| formula | space group | system | functional | remark | result | experiment |
|---|---|---|---|---|---|---|
| HfFe4Pd | F-43m | - | LDA | - | net spin moment 1.04 μB per atom | - |
| trigonal intermetallic Co3Pd2Ni3 | P3m1, No. 156 | - | HSE03 | - | calculated electronic band gap 0.00 eV | - |
| rhombohedral gold gallium antimonide AuGa4Sb | R-3m, No. 166 | keeping the AuSn4Sb lattice | HSE06 | - | calculated electronic band gap 0.00 eV | - |
| rhombohedral zinc lanthanum lead oxide ZnLa2PbO6 | R-3, No. 148 | - | PBEsol | - | V/N 13.6 Å³/atom | - |
| tetragonal CuSiP2 | I-42d, No. 122 | -1.2% axial strain in the [100] direction | PET-OMAD-S (machine-learned potential) | - | E(ε) − E(0) 0.092 meV atom⁻¹; uniaxial normal stress (compression negative) -0.155 GPa | - |
| rhombohedral Zn2Pb2S3Te | R3m, No. 160 | - | r2SCAN | doubtful: the gap is so narrow that the bands may be crossed or inverted | calculated smallest valence-to-conduction band gap at the same k-point 1.087 eV | - |
| tetragonal intermetallic MnAu9Co2 | P4/mmm, No. 123 | - | PET-OMat-S (machine-learned potential) | - | stiffness matrix element C44 30.21 GPa; polycrystalline Poisson's ratio ν (Hill average) 0.425; longitudinal acoustic velocity (polycrystalline average) 3.098 km/s; polycrystalline shear wave velocity 1.118 km/s; Debye temperature from elastic constants 147.6 K | - |
| tetragonal intermetallic FeCo4Ni4 | I4/mmm, No. 139 | - | PET-OMat-S (machine-learned potential) | - | K0 182 GPa | - |
| CuPS3 | C2/m | C2/m order with 43% unlike pairs | BEEF-vdW | - | average DOS within approximately ±0.4 eV of the Fermi level 0.361 states/eV per atom | - |
| rhombohedral platinum nickel sulfide PtNi3S6 | R-3, No. 148 | R-3 ordered phase, 12% dissimilar pairs | r2SCAN | - | formation energy from the elements -0.37 eV per atom | - |
| orthorhombic intermetallic Mn2NiPdAl4 | Pmmm, No. 47 | (001) biaxial strain, ε = +3% | MACE-MPA-0 (machine-learned potential) | - | E(ε) − E(0) 12.27 meV atom⁻¹; mean in-plane stress σ∥ (positive = tensile) 4.876 GPa | - |
| rhombohedral sodium lithium sulfide NaLi5S6 | R32, No. 155 | - | SevenNet-0 (machine-learned potential) | without LO-TO splitting | highest phonon wavenumber at q = 0 (without LO–TO splitting) 498 cm^-1 | - |
| orthorhombic scandium gold tin sulfide ScAuSnS3 | Cmcm, No. 63 | - | PBEsol | - | calculated electronic band gap 0.29 eV | - |
| cubic intermetallic CrAu3 | Pm-3m, No. 221 | (001) biaxial strain, ε = +1% | LDA | - | mean in-plane stress σ∥ (positive = tensile) 0.968 GPa | - |
| roquesite (copper indium sulfide) | - | - | LDA | doubtful: it includes the strain energy of another functional's geometry | formation energy from the elements -0.59 eV per atom | formation enthalpy = -222 kJ/mol (give or take 0.034, from 902 to 1,110 K, by Knudsen-cell mass spectrometry) |
| rhombohedral hafnium titanium molybdenum sulfide HfTiMoS6 | R3, No. 146 | - | r2SCAN+rVV10 | - | net spin moment 0.22 μB per atom | - |
| hexagonal yttrium gold silicide YAuSi | P63/mmc, No. 194 | - | PET-OMat-S (machine-learned potential) | - | stiffness matrix element C44 46.89 GPa; polycrystalline Poisson's ratio ν (Hill average) 0.286; longitudinal acoustic velocity (polycrystalline average) 4.298 km/s; polycrystalline shear wave velocity 2.353 km/s; Debye temperature from elastic constants 284.4 K | - |
| BaLaFeTaO6 | I-4 | - | PBEsol | - | formation energy from the elements -2.79 eV per atom | - |
| tetragonal magnesium iridium indium germanide Mg2Ir4InGe3 | P-4m2, No. 115 | - | r2SCAN+SOC | doubtful: it includes the strain energy of another functional's geometry | formation energy from the elements -0.30 eV per atom | - |
| orthorhombic aluminum tetraoxycarbide | Cmc21, No. 36 | - | evGW0@PBEsol | - | calculated smallest valence-to-conduction band gap at the same k-point 6.139 eV | - |
| tetragonal magnesium rhodium cobalt carbide MgRh2CoC | P4/mmm, No. 123 | - | PBEsol | - | K0 212 GPa | - |
| cubic niobium tungsten silicide Nb6WSi | Pm-3, No. 200 | - | r2SCAN | - | polycrystalline Poisson's ratio ν (Hill average) 0.321; longitudinal acoustic velocity (polycrystalline average) 5.709 km/s; polycrystalline shear wave velocity 2.934 km/s; Debye temperature from elastic constants 379.4 K | - |
| rhombohedral Pb3Si3C8 | R3m, No. 160 | - | r2SCAN | - | V/N 13.0 Å³/atom | - |
| hexagonal intermetallic Nb2Mn3Au | P63/mmc, No. 194 | - | PBEsol | - | formation energy from the elements -0.11 eV per atom | - |
| orthorhombic intermetallic RhNiAgAl3 | Amm2, No. 38 | - | r2SCAN | - | V/N 13.6 Å³/atom | - |
| rhombohedral Zn3HgSe3Te | R3m, No. 160 | - | PET-OMAD-S (machine-learned potential) | - | polycrystalline shear modulus in the Voigt-Reuss-Hill approximation 21.75 GPa; isotropic Young's modulus in the Voigt–Reuss–Hill (VRH) scheme 57.63 GPa; stiffness matrix element C11 87.05 GPa; stiffness matrix element C12 39.07 GPa; stiffness matrix element C13 35.17 GPa; stiffness matrix element C33 102.0 GPa | - |
| cubic lithium barium niobium oxide LiBa4Nb3O12 | Im-3m, No. 229 | - | AM05 | - | calculated smallest valence-to-conduction band gap at the same k-point 2.750 eV | - |
| TaPd | P4/nmm | +1% uniaxial strain along [100] | LAK | - | average DOS within approximately ±0.2 eV of the Fermi level 0.453 states/eV per atom; average Fermi velocity 5.048 10⁵ m/s | - |
| cubic ruthenium palladium arsenide RuPdAs | F-43m, No. 216 | keeping the RuPdP lattice | LDA | - | average DOS within approximately ±0.2 eV of the Fermi level 0.378 states/eV per atom; average Fermi velocity 7.396 10⁵ m/s | - |
| orthorhombic WFeO4Cl | Pmmn, No. 59 | 90-degree spiral spin configuration | LDA+U | - | largest local spin magnetic moment μ_spin 3.830 Bohr magnetons; ΔE vs. the FM-start solution -6.645 meV per Fe atom | - |
| CaSn2Cd3O6 | P4mm | on the lattice of CaSn2Zn3O6 | MN15-L | - | average DOS within approximately ±0.4 eV of the Fermi level 0.248 states/eV per atom | - |
| rhombohedral intermetallic W2CoAl3 | R-3m, No. 166 | - | PBEsol | - | V/N 13.5 Å³/atom | - |